{"compound": "Cs1 K3", "space_group": "P4/mmm", "method": "DFT (PBE)", "volume per atom [Å3/atom]": 84.0}
{"compound": "Pb4 S5 Sn1", "space_group": "Immm", "method": "DFT (LDA)", "volume per atom [Å3/atom]": 24.7}
{"compound": "Ir1 Ni1 Si2", "space_group": "Pmn2₁", "method": "DFT (PBE)", "volume per atom [Å3/atom]": 13.5}
{"compound": "C5 Ta3 W3", "space_group": "Cm", "method": "DFT (PBEsol)", "volume per atom [Å3/atom]": 11.3}
{"compound": "thortveitite (scandium pyrosilicate)", "method": "MACE-MPA-0 (machine-learned potential)", "volume per atom [Å3/atom]": 11.9, "lab value": "volume = 11.47 Å³/atom (diffraction)"}
{"compound": "S6 Se1 Sn4 Te1", "space_group": "R3m", "method": "DFT (PBEsol)", "volume per atom [Å3/atom]": 24.7}
{"compound": "Al1 Ga1 In6 Se8", "space_group": "P4̄2m", "method": "PW91", "volume per atom [Å3/atom]": 28.3}
{"compound": "B2 Ta1 Zr1", "space_group": "R3̄m", "method": "PET-MAD-S 1.6 (machine-learned potential)", "volume per atom [Å3/atom]": 13.4}